{"formula": "alpha-Sm", "sg": "R-3m", "xc": "rVV10", "longitudinal sound speed [km/s]": 3.10, "transverse sound velocity v_t [km/s]": 1.78, "characteristic Debye temperature Θ [K]": 181, "experiment": "longitudinal speed of sound 2.89 km/s, transverse speed of sound 1.64 km/s, Debye temperature 169 K (compiled low-temperature limit)"}
{"formula": "galena (PbS)", "sg": "Fm-3m", "xc": "r²SCAN+D3", "longitudinal sound speed [km/s]": 3.72, "transverse sound velocity v_t [km/s]": 2.10, "characteristic Debye temperature Θ [K]": 225, "experiment": "longitudinal speed of sound 3.77 km/s (galena, mean value for mineral), transverse speed of sound 1900 m/s (300 K, ultrasonic pulse-echo), Debye temperature 225 K (NaCl type, calorimetric)"}
{"formula": "TiRh", "sg": "P4/mmm", "xc": "optB88-vdW", "longitudinal sound speed [km/s]": 5.52, "transverse sound velocity v_t [km/s]": 2.34, "characteristic Debye temperature Θ [K]": 320, "experiment": "TiRh (phase not stated): Debye temperature 383 K (calorimetric)"}
{"formula": "scheelite-type SrMoO4", "sg": "No. 88", "xc": "optB86b-vdW", "longitudinal sound speed [km/s]": 5.03, "transverse sound velocity v_t [km/s]": 2.73, "characteristic Debye temperature Θ [K]": 368, "experiment": "longitudinal speed of sound 5.106 km/s (298 K, Hill average from single-crystal elastic constants, ultrasonic pulse), transverse speed of sound 2.83 km/s (298 K, Hill average from single-crystal elastic constants, ultrasonic pulse), Debye temperature 252 K (scheelite, from elastic constants)"}
{"formula": "corundum-type Ti2O3", "xc": "AM05", "longitudinal sound speed [km/s]": 8.62, "transverse sound velocity v_t [km/s]": 4.39, "characteristic Debye temperature Θ [K]": 675, "experiment": "longitudinal speed of sound 8.523 km/s (α-Al2O3 type, 300 K, Hill average of single-crystal constants, ultrasonic pulse), transverse speed of sound 4.543 km/s (α-Al2O3 type, 296 K, Hill average of single-crystal constants, ultrasonic pulse), Debye temperature 691.7 K (α-Al2O3 type (trigonal), single crystal, 296 K, from elastic constants, from Hill average moduli, ultrasonic pulse)"}
{"formula": "A15 V3Ir", "sg": "Pm-3n", "xc": "vdW-DF3-opt2", "longitudinal sound speed [km/s]": 6.24, "transverse sound velocity v_t [km/s]": 3.42, "characteristic Debye temperature Θ [K]": 476, "experiment": "Debye temperature 460 K (calorimetric, specific heat)"}
{"formula": "rutile CrO2", "sg": "P42/mnm", "xc": "RPBE", "longitudinal sound speed [km/s]": 8.77, "transverse sound velocity v_t [km/s]": 4.91, "characteristic Debye temperature Θ [K]": 746}
{"formula": "monoclinic NaV2O4", "sg": "No. 15", "xc": "optB88-vdW", "longitudinal sound speed [km/s]": 6.28, "transverse sound velocity v_t [km/s]": 3.35, "characteristic Debye temperature Θ [K]": 467}